{"formula": "Li2GeS3", "sg": "#9", "xc": "LDA", "volume [Å³ per atom]": 19.1}
{"formula": "LiOsO3", "sg": "#167", "case": "-0.75% biaxial strain in the (0001) plane", "xc": "LAK", "volume [Å³ per atom]": 10.0}
{"formula": "CoNiSi4", "sg": "C2/m", "case": "+3% uniaxial strain along [001]", "xc": "PET-MAD-S 1.6 (machine-learned potential)", "volume [Å³ per atom]": 12.8}
{"formula": "GeSiAs2O", "sg": "Cc", "xc": "PBEsol", "volume [Å³ per atom]": 20.4}
{"formula": "SrZn2N2", "sg": "#10", "case": "-0.8% uniaxial strain along [100]", "xc": "PET-MAD-S 1.6 (machine-learned potential)", "volume [Å³ per atom]": 14.8}
{"formula": "Ba3Ca2Bi3", "sg": "P-4m2", "xc": "PBE", "volume [Å³ per atom]": 41.9}
{"formula": "trigonal Te", "lab value": "volume = 34.00 Å³/atom (diffraction)", "xc": "PBE", "volume [Å³ per atom]": 35.8}
{"formula": "SnPtTe4", "sg": "#10", "xc": "PBE+D3(BJ)", "volume [Å³ per atom]": 26.9}